Task: estimate the r2SCAN+U result for the cesium copper fluoride Cs7Cu6F19 [P21/c].
Answer: theoretical bandgap energy 2.92 eV

Task: estimate the hybrid DFT (HSE06) result for TlMnBr2Cl [P4/mmm].
Answer: theoretical bandgap energy 4.26 eV

When SnMo6S8 (R-3) is measured, the band gap is 0 eV (a metal, no gap).
Task: estimate the hybrid DFT (HSE06) result for the tin molybdenum sulfide SnMo6S8 [R-3].
Answer: theoretical bandgap energy 0.00 eV

Task: estimate the hybrid DFT (HSE06) result for strontium orthosilicate (Sr2SiO4) [P21/m].
Answer: theoretical bandgap energy 6.21 eV

Q: What does r2SCAN+rVV10 give for the potassium silver americium telluride KAg2AmTe4 [I4mm]?
A: The theoretical bandgap energy is 0.00 eV.

Task: estimate the hybrid DFT (HSE06) result for C14H28CdN2O12S2 [P-1].
Answer: theoretical bandgap energy 5.19 eV

Task: estimate the hybrid DFT (HSE06) result for Cs5IO6 [C2/m].
Answer: theoretical bandgap energy 3.10 eV

Task: estimate the hybrid DFT (HSE06) result for CuSbSe3 [Cmc21].
Answer: theoretical bandgap energy 0.00 eV

Q: What does hybrid DFT (HSE06) give for MoH2Br8 [C2/m]?
A: The theoretical bandgap energy is 0.98 eV.

Q: What does hybrid DFT (HSE06) give for NaPbInF6 [P42nm]?
A: The theoretical bandgap energy is 6.02 eV.

Task: estimate the DFT (r2SCAN) result for intermetallic Y6Ag5In [Cmmm].
Answer: theoretical bandgap energy 0.00 eV

Task: estimate the hybrid DFT (HSE06) result for the cadmium manganese indium chloride CdMnInCl5 [C2/c].
Answer: theoretical bandgap energy 3.83 eV

In the lab, CdSnAs2 (I-42d) shows a band gap of 0.26 eV (chalcopyrite).
Task: estimate the hybrid DFT (HSE06) result for chalcopyrite CdSnAs2 [I-42d].
Answer: theoretical bandgap energy 0.28 eV

Task: estimate the hybrid DFT (HSE06) result for C2H4N3O4PZn [Pca21].
Answer: theoretical bandgap energy 6.83 eV

Task: estimate the DFT (r2SCAN) result for the scandium niobium carbide ScNbC2 [R-3m].
Answer: theoretical bandgap energy 0.00 eV

Task: estimate the hybrid DFT (HSE06) result for the rubidium terbium erbium selenide Rb2TbErSe4 [P2/m] (remark: 4f levels left out).
Answer: theoretical bandgap energy 2.70 eV

When SrCu2GeS4 (trigonal) is measured, the band gap is 2.8 eV.
Task: estimate the DFT (r2SCAN) result for SrCu2GeS4 [C2].
Answer: theoretical bandgap energy 1.19 eV

Q: What does hybrid DFT (HSE06) give for C20H24N6NiO4 [P-1]?
A: The theoretical bandgap energy is 2.91 eV.

Task: estimate the hybrid DFT (HSE06) result for the barium scandium gallium oxide Ba6Sc2Ga4O15 [P2/c].
Answer: theoretical bandgap energy 5.14 eV

Task: estimate the hybrid DFT (HSE06) result for the potassium lanthanum plutonium oxide K2LaPuO4 [P2/m].
Answer: theoretical bandgap energy 2.64 eV

Task: estimate the hybrid DFT (HSE06) result for Sc3Ru2RhSn3 [P-62m].
Answer: theoretical bandgap energy 0.00 eV

Q: What does hybrid DFT (HSE06) give for Rb3LiMn2Br8 [P-3m1]?
A: The theoretical bandgap energy is 4.74 eV.

Q: What does hybrid DFT (HSE06) give for Zn2AlAsO6 [C2/c]?
A: The theoretical bandgap energy is 4.32 eV.

Task: estimate the hybrid DFT (HSE06) result for Sc4GeSiC [Cmcm].
Answer: theoretical bandgap energy 0.00 eV

Task: estimate the DFT (r2SCAN) result for HfIn2Ga [I4/mmm].
Answer: theoretical bandgap energy 0.00 eV

Task: estimate the DFT (r2SCAN) result for intermetallic CaInGa3 [Pmn21].
Answer: theoretical bandgap energy 0.00 eV

Q: What does hybrid DFT (HSE06) give for the copper rhodium selenide Cu3Rh3Se8 [R-3m]?
A: The theoretical bandgap energy is 0.00 eV.

Task: estimate the hybrid DFT (HSE06) result for SrSb2S4 [Cc].
Answer: theoretical bandgap energy 2.29 eV

Q: What does r2SCAN+rVV10 give for In3TeCl7 [Cm]?
A: The theoretical bandgap energy is 2.55 eV.

Task: estimate the hybrid DFT (HSE06) result for RbSbSeS [P-1].
Answer: theoretical bandgap energy 2.22 eV

Task: estimate the DFT (r2SCAN) result for intermetallic La2YIr [Pnma].
Answer: theoretical bandgap energy 0.00 eV

Q: What does DFT (r2SCAN) give for RaRe2O6 [Cmmm]?
A: The theoretical bandgap energy is 0.00 eV.